Simulation summary

## Re2N3F3 (space group No. 5)
PBEsol results
distance from fluorine to the closest atom in its first coordination shell: 1.983 Å
largest F–ligand distance in the first coordination shell: 2.071 Å

## VO2Br (space group No. 123)
PBEsol results
calculated E_gap: 0.00 eV

## NbSSe (space group R3m)
r²SCAN+rVV10 results
density of states within about 0.2 eV of the Fermi energy: 0.896 states/eV per atom
average vF: 2.239 10⁵ m/s

## InGaO2 (space group R3m)
MACE-MPA-0+D3(BJ) (machine-learned potential) results
V/N: 16.1 Å^3/atom

## ordered In0.5Ga0.5AlS3 (space group No. 164)
MACE-MPA-0 (machine-learned potential) results
V/N: 20.1 Å^3/atom

## bulk Janus 3R-MoSSe
PBE results
remark: doubtful: it includes the strain energy of another functional's geometry
formation energy from the elements: -0.74 eV/atom

## chalcopyrite CuGaTe2
PBEsol+D3 results
calculated E_gap: 0.48 eV
lab value: band gap 1.24 eV (at about 300 K)

## TiNbSi4 (space group No. 22), ε_[100] = -1.6%, uniaxial
PBEsol results
density of states within about 0.2 eV of the Fermi energy: 0.268 states/eV per atom
energy relative to the unstrained structure: 4.432 meV atom⁻¹
applied uniaxial stress (σ > 0 for tension): -6.083 GPa

## HfNbRu2Mo4 (space group No. 123)
SevenNet-0 (machine-learned potential) results
elastic tensor component C44: 38.17 GPa
VRH Poisson's ratio: 0.455
polycrystalline longitudinal sound velocity: 4.867 km s⁻¹
S-wave velocity of the polycrystalline material: 1.404 km s⁻¹
Debye temperature from elastic wave velocities: 188.1 K

## cubic LaAlO3 (space group Pm-3m), +2% biaxial strain in the (111) plane, other dimensions held
r2SCAN results
remark: doubtful
hole conductivity effective mass (directional harmonic mean): 0.937 m₀

## ordered Hf0.5Ti0.5Si (space group No. 65)
PBE results
remark: doubtful
average vF: 3.786 10⁵ m/s

## TaNiSi2 (space group I4/mmm)
PBEsol results
density of states within about 0.2 eV of the Fermi energy: 0.743 states/eV per atom
average vF: 3.022 10⁵ m/s

## Sn2GeTe3 (space group No. 164), (0001)-plane biaxial strain: -2%
MS2 results
V/N: 28.5 Å^3/atom

## MgSnAs2 (space group No. 160), ε_[0001] = +3%, uniaxial
MACE-MPA-0 (machine-learned potential) results
energy relative to the unstrained structure: 3.575 meV atom⁻¹
applied uniaxial stress (σ > 0 for tension): 1.342 GPa

## Co2Si (space group No. 189), in the unit cell of Pt2Si
PBEsol results
net magnetization: 0.68 μ_B/atom

## AgMg2GaSe4 (space group No. 31), +3.6% biaxial strain in (010), no Poisson relaxation
r2SCAN results
electron band mass: 0.17 m₀

## KScTi2O6 (space group I-42m), at 12 GPa
r2SCAN results
calculated E_gap: 2.61 eV

## ordered Hf0.5Zr0.5O2 (space group No. 115), (001)-plane biaxial strain: +0.8%
PBE results
remark: doubtful
hole conductivity effective mass (directional harmonic mean): 1.496 m₀

## BiMnO3 (space group No. 160), (11-20)-plane biaxial strain: -1%
PET-OMat-S (machine-learned potential) results
V/N: 13.1 Å^3/atom

## Ga2PBr (space group No. 156), in the unit cell of Ga2PCl
LDA results
density of states within about 0.4 eV of the Fermi energy: 0.174 states/eV per atom

## In4Te2SeS, sheet
HSE06@PBE results
calculated minimum direct band gap: 1.590 eV

## ordered In0.75Ga0.25Se (space group No. 97)
r2SCAN results
remark: doubtful: it includes the strain energy of another functional's geometry
formation energy from the elements: -0.49 eV/atom

## ordered Ga0.2Al0.8Sb (space group No. 44), (100)-plane biaxial strain: +0.75%
PBEsol results
largest Ga–ligand distance in the first coordination shell: 2.664 Å
εzz (z normal to the (100) plane): -0.465 %

## Ga5InP4As2 (space group No. 8)
PET-OMat-S (machine-learned potential) results
formation energy from the elements: -0.34 eV/atom

## LiZnNbO4 (space group P4122), +0.5% biaxial strain in the (100) plane
PBEsol results
calculated E_gap: 2.87 eV

## TiSi3O8 (space group No. 166), R-3m site ordering, fraction of unlike pairs = 38%
PBEsol results
formation energy from the elements: -2.90 eV/atom

## AgCuPdSn (space group No. 216)
PBE results
formation energy from the elements: -0.13 eV/atom

## S (space group No. 152)
LDA results
Voigt–Reuss–Hill shear modulus: 11.20 GPa
E_Hill: 28.87 GPa
elastic tensor component C11: 20.23 GPa
elastic tensor component C12: 9.25 GPa
elastic tensor component C13: 21.65 GPa
lab value: S (Fddd): Young's modulus 19.4 GPa; S (orthorhombic, Fddd): shear modulus 5.3 GPa (single crystal, 298 K, isotropic average)

## HfMoS4 (space group No. 8)
optB88-vdW results
formation energy from the elements: -1.26 eV/atom

## PbTiO3 (space group No. 160)
SevenNet-l3i5+D3(BJ) (machine-learned potential) results
V/N: 12.6 Å^3/atom
lab value: PbTiO3 (P4mm): volume 12.62 Å³/atom (298 K, diffraction)

## HfP (space group No. 225)
PBE results
V/N: 18.0 Å^3/atom

## CuCd (space group Pm-3m)
optB88-vdW results
density of states within about 0.2 eV of the Fermi energy: 0.261 states/eV per atom
average vF: 14.18 10⁵ m/s